Simulation summary

- sphalerite (ZnS): LDA (remark: doubtful: it includes the strain energy of another functional's geometry) total energy with respect to the P63mc structure -1.19 meV/atom
- NiAs-type CrSb (P6₃/mmc): LDA magnetic moment per atom 1.15 Bohr magnetons per atom
- Ag (I4/mmm): GFN1-xTB (tight binding) (remark: doubtful: it relaxed to a cell whose proportions differ from the given one's by over 8%) volume 19.1 Å3/atom [experimental value: Ag (Fm-3m): volume 17.06 Å³/atom (diffraction)]
- LiIrSc2 (Fm-3m): r2SCAN ΔHf -0.71 eV per atom
- GaInSSe, isolated sheet: HSE06 electron affinity 4.30 eV
- GaN (P6₃/mmc): PBE (remark: doubtful: it includes the strain energy of another functional's geometry) E − EWZ 609.4 meV/atom
- BiCuLi₂ (Fm3̄m): PBEsol DOS near EF (about ±0.2 eV) 0.324 states/eV per atom, mean magnitude of the group velocity on the Fermi surface 7.619 10⁵ m/s
- ZrHf₄N₅ (I4/mmm), +1% (001) biaxial strain: PBEsol DOS near EF (about ±0.2 eV) 0.313 states/eV per atom, strain energy 4.396 meV/atom, half-trace of the in-plane stress tensor (compression negative) 6.331 GPa
- TiO₂ (P6₂22): GW (G₀W₀@PBE) computed band-gap energy 5.61 eV [experimental value: TiO2 (anatase, I41/amd): band gap 3.2 eV (bulk value)]
- rock-salt CaO: GW (G₀W₀@PBE) computed smallest direct gap 6.349 eV [experimental value: smallest direct gap 7.08 eV (assigned to Γ though others put the least direct gap at X, at an unstated temperature)]
- NbO₂ (I4₁/amd), -1.5% (001) biaxial strain: SevenNet-l3i5 (machine-learned potential) volume 12.3 Å3/atom [experimental value: unstrained NbO2 (I41/a): volume 11.68 Å³/atom (diffraction)]
- PbCs₂BrI₅ (I4mm): PBE (remark: doubtful: it includes the strain energy of another functional's geometry) ΔHf -1.01 eV per atom
- MnRuS₄ (Cmmm): r2SCAN (remark: not the ground state) magnetic moment per atom 0.43 Bohr magnetons per atom
- La2TiFeO6 (R-3), -2% biaxial strain in the (0001) plane: MS2 magnetic moment per atom 0.01 Bohr magnetons per atom
- vacancy-ordered double perovskite SnK₂Br₆ (Fm3̄m), -1.5% (110) biaxial strain, out-of-plane dimension fixed: PET-MAD-S 1.6 (machine-learned potential) (remark: without LO-TO splitting) ω_max(Γ) 221 cm-1
- Mn2PBr (R3m), at 3 GPa: rev-vdW-DF2 unit cell dimension a 3.411 Å, lattice parameter c 21.34 Å, crystal density 5.114 g/cc, mean NN distance 2.357 Å, minimum distance from P to its nearest neighbors 2.186 Å, maximum first-shell bond length around phosphorus 2.186 Å
- GaInSe₂ (R3m): SevenNet-0+D3(BJ) (machine-learned potential) volume 27.3 Å3/atom
- VN (P6₃/mmc), using the MoN cell parameters: AM05 computed band-gap energy 0.00 eV [experimental value: unstrained VN (NaCl type, Fm-3m): band gap 0 eV (a metal, no gap)]
- CoAgGa2 (Amm2): r2SCAN DOS near EF (about ±0.2 eV) 0.429 states/eV per atom, mean magnitude of the group velocity on the Fermi surface 5.985 10⁵ m/s
- CoRhAl (P3m1): PBEsol unit cell dimension a 2.691 Å, lattice parameter c 6.002 Å, crystal density 8.328 g/cc, mean NN distance 2.498 Å
- PtSnS₂Se₂ (P2/m): PBE+D3(BJ) (remark: doubtful: the gap is so narrow that the bands may be inverted) hole effective mass mh* harmonically averaged over directions 0.270 m_0
- TiCs₃F₇ (P4/mbm), -1.2% (001) biaxial strain: PET-MAD-S 1.6 (machine-learned potential) volume 19.9 Å3/atom [experimental value: unstrained TiCs3F7 (P4/mbm): volume 20.60 Å³/atom (diffraction)]
- CoRh (R3̄m), uniaxial strain ε = +2% along [112̄0]: PBE computed band-gap energy 0.00 eV
- In₂CTe (R3m), +0.5% (0001) biaxial strain: PBEsol εzz (z normal to the (0001) plane) -0.243 %